BaMnNiP2 (I-4m2), +4.5% shear strain between [001] and [100]
functional: r²SCAN
density of states within about 0.2 eV of the Fermi level: 0.408 states/eV per atom
energy relative to the unstrained cell: 6.032 meV/atom
shear stress: 2.359 GPa

hexagonal Ca1 Hf1 La2 O6 (P6̄m2)
functional: GGA-PBEsol
median energy of the optical transitions: 7.726 eV

PuGa3 (Pm-3m)
functional: TM
theoretical band gap: 0.00 eV
expt.: PuGa3 (P63/mmc): band gap = 0 eV (a metal, no gap)

Na2YLaO4 (P2/m)
functional: OFR2
energy of formation: -2.80 eV/atom

tetragonal Be1 C1 N2 (I4̄2d), biaxially strained by +0.75% in the (001) plane
functional: PET-MAD-S 1.6 (machine-learned potential)
energy relative to the unstrained cell: 0.381 meV/atom
mean in-plane stress, positive in tension: 0.839 GPa

orthorhombic Ir3 La4 Zn1 (Pmm2)
functional: GGA-PBEsol
density of states within about 0.2 eV of the Fermi level: 0.645 states/eV per atom

Ge4H8N2S2 (C2/c)
functional: LDA
remark: doubtful: it includes the strain energy of another functional's geometry
energy of formation: -0.01 eV/atom

monoclinic C₈H₈Br₄ (P2₁/c)
functional: HSE06+D3
volume: 13.9 Å³/atom
expt.: volume = 13.40 Å³/atom (173 K, diffraction)

tetragonal Co3 Nb1 Ti2 (P4/mmm)
functional: GGA-PBEsol
energy of formation: -0.33 eV/atom

tetragonal Co2 Fe1 Ni9 (P4/mmm)
functional: GGA-PBEsol
remark: without LO-TO splitting
top optical phonon: 291 cm-1

monoclinic Se6 Sn2 V1 (C2/m), +2% [010] uniaxial strain
functional: vdW-DF-C09
net moment: 0.13 μB/atom

KTlAu2I4 (I222)
functional: MN12-SX
theoretical smallest direct gap: 3.368 eV

Ga2AlP3 (Cm), at 3 GPa
functional: PBEsol+D3
remark: doubtful
mean electron mass: 0.28 m_e

Sn4S5Se2Te (P3m1), -2.25% uniaxial strain along [11-20]
functional: rev-vdW-DF2
density of states within about 0.4 eV of the Fermi level: 0.194 states/eV per atom
energy relative to the unstrained cell: 3.286 meV/atom
uniaxial stress, positive in tension: -1.906 GPa

triclinic O12 Se4 Te1 Ti1 (P1̄)
functional: sX-LDA
theoretical band gap: 2.98 eV

monoclinic Ba2 Mg2 Sb3 (C2/m), +1% [001] uniaxial strain
functional: HSE
theoretical smallest direct gap: 0.798 eV
energy relative to the unstrained cell: 0.643 meV/atom
uniaxial stress, positive in tension: 0.620 GPa

rhombohedral Ta5 W2 (R3̄m)
functional: HSE12s+SOC
theoretical band gap: 0.00 eV

monoclinic Al5 Co2 Cu1 Pt1 Ru1 (Cm), -3% [010] uniaxial strain
functional: EV93
density of states within about 0.2 eV of the Fermi level: 0.563 states/eV per atom

antiperovskite Sc₃TlC
functional: GGA-PBEsol
energy of formation: -0.72 eV/atom

La3TaSe7 (Cmcm)
functional: HSE
theoretical smallest direct gap: 1.393 eV

orthorhombic Ca1 Mn2 O3 (Cmmm)
functional: r²SCAN
density of states within about 0.2 eV of the Fermi level: 0.251 states/eV per atom
spin polarisation near the Fermi level: 14.71 %
largest spin moment on one atom: 3.379 μB

orthorhombic N6 O1 Sb4 (Pnnm)
functional: LDA
remark: doubtful: it includes the strain energy of another functional's geometry
energy of formation: 0.53 eV/atom

LiTiPb2O6 (I4/m)
functional: GGA-PBEsol
volume: 11.7 Å³/atom

B2 TiRu (Pm-3m)
functional: BEEF-vdW
volume: 14.7 Å³/atom
expt.: volume = 14.47 Å³/atom (diffraction)